Computed values

According to DFT (r2SCAN), the (001) face of zirconium titanate (space group P2/c) (film thickness 12.7 Å) has a valence band maximum below the vacuum level of 6.34 eV.
At the DFT (PBE) level, a neutral Li interstitial in wurtzite ZnS (space group P63mc) (36-atom cell, S-rich) shows a defect formation energy of 1.00 eV.
At the r²SCAN+D4 level, gadolinium(III) oxide (space group Ia-3) shows a largest single-site spin moment (m_max) of 6.854 Bohr magnetons.
According to DFT (PBE), a neutral oxygen vacancy (site 2 of 3) in O8 Ti3 Zr1 (space group C222) (36-atom simulation cell, with respect to the elemental phases) has a defect formation energy of 5.21 eV.
According to DFT (PBE), a 2D form of Ga4 S1 Se3 (remark: doubtful) has a valence band maximum below the vacuum level of 5.86 eV.
According to DFT-LDA, the (10-10) face of hexagonal close-packed zinc metal (film thickness 6.8 Å) (remark: doubtful: it includes the strain energy of another functional's geometry) has a surface energy σ of 1.48 J m⁻². In experiments on Zn (P63/mmc), the mean surface energy is 0.83 J/m² (solid at melting point).
At the DFT-LDA level, the (110) face of Al2 Co1 Ru1 (space group P4/mmm) (film thickness 6.2 Å) shows a N(E) within ~0.2 eV of EF of 1.065 states/eV per atom, a spin polarization near the Fermi level of -23.86 % and a largest single-site spin moment (m_max) of 0.411 Bohr magnetons.
According to DFT (PBE), germanium at the gallium position (next to 4 As) in Al1 As3 Ga3 P1 (space group Cm) (16.7% Ge doping) has a lattice parameter a of 13.38 angstrom, a b of 4.049 angstrom, a lattice parameter c of 7.007 angstrom, a mean dopant-site bond length (CN = 4) of 2.536 angstrom and a ΔV_atom/V_atom of 1.758 %.
According to SevenNet-l3i5 (machine-learned potential), the (100) surface of YMnSi (space group P4/nmm) (5.8 Å film) has a surface energy σ of 1.69 J m⁻².
At the r²SCAN+rVV10 level, Al2 B4 N1 P5 (space group C222) (remark: doubtful: it includes the strain energy of another functional's geometry) shows a formation energy of -0.21 eV per atom.
At the DFT (PBEsol) level, the (11-20) face of O3-potassium chromium disulfide (film thickness 5.4 Å) shows a largest single-site spin moment (m_max) of 2.632 Bohr magnetons.
At the PBE+D4 level, Li3PSe3S (space group Cm) shows a formation energy of -0.79 eV per atom.
According to PBE0@PBE, the (010) face of zirconium(IV) sulfide (space group P21/c) (film thickness 6.3 Å) has a computed electronic band gap of 2.50 eV. In the lab, bulk ZrS2 (1T, P-3m1) shows a band gap of 1.7 eV.
At the DFT (PBEsol) level, Ag substituting for Cd in MgCdSSe (space group P3m1) (1 in 9) (remark: doubtful: the moment doesn't fit the electron count, so bands are partly filled on this k-mesh) shows a total spin magnetic moment of the cell of 0.775 Bohr magnetons and a largest single-site spin moment (m_max) of 0.126 Bohr magnetons.
At the DFT (PBE) level, the (010) face of Cd1 Mg1 O3 Zn1 (space group Cm) (film thickness 6.6 Å) shows a CBM depth below vacuum of 4.20 eV.
At the LDA (VWN) level, a 2D form of Mo1 Se1 Te1 (space group P63mc) (1 ML) shows a computed electronic band gap of 1.35 eV.